Simulation summary

Compound & Space group & Functional & Remark & Result & observed \\
\hline
SnS3 & P21/m & DFT-HSE06 & - & calculated band gap E$_{g}$ 0.9 eV & - \\
Ni$_{2}$Pt$_{3}$ & I4/mmm & DFT-r2SCAN & - & heat of formation -0.1 eV/atom & - \\
Na$_{2}$Mn$_{2}$GaTe$_{5}$ & C2 & DFT-r2SCAN & the magnetic order is undecided & net magnetic moment μ 0.9 μB per atom & - \\
In$_{3}$O$_{5}$ & P-1 & DFT-r2SCAN & - & density 6.42 g cm⁻³; decomposition energy ΔE$_{d}$ (compound minus competing phases) 116 meV atom⁻¹; atomization energy per atom 4.30 eV/atom & - \\
AgAlTi$_{2}$O$_{6}$ & Pnma & DFT-r2SCAN & - & density 5.10 g cm⁻³; decomposition energy ΔE$_{d}$ (compound minus competing phases) 108 meV atom⁻¹; atomization energy per atom 6.05 eV/atom & - \\
Mn$_{4}$Ga$_{5}$Al$_{4}$Si$_{2}$ & P-1 & DFT-r2SCAN & - & net magnetic moment μ 0.0 μB per atom & - \\
InTaF6 & R-3 & DFT-r2SCAN & - & net magnetic moment μ 0.0 μB per atom & - \\
CoMoF$_{7}$ & P2$_{1}$ & r2SCAN+U+rVV10 & - & net magnetic moment μ 0.0 μB per atom & - \\
NiSc$_{2}$O$_{5}$ & C2/m & r2SCAN+U & - & volume 11 Å³ per atom & - \\
CaSO4 & R3m & DFT-r2SCAN & - & density 2.19 g cm⁻³; decomposition energy ΔE$_{d}$ (compound minus competing phases) 214 meV atom⁻¹; atomization energy per atom 4.91 eV/atom & CaSO4 (Cmcm): cohesive energy = 2887.8 kJ/mol (298 K, enthalpy of atomisation at 298.15 K); CaSO4 (orthorhombic, Cmcm): density = 2.96 g/cm³ (298 K) \\
(0001)-oriented Zr$_{3}$O surface & R-3c & DFT-r2SCAN & - & surface energy σ 1.9 J/m² & - \\
CdI2-type cobalt(II) bromide & - & DFT-HSE06 & - & calculated minimum direct energy gap 3.50 eV & CoBr2 (P-3m1): band gap = 3.0 eV (film, 1 layer, scanning tunnelling spectroscopy) \\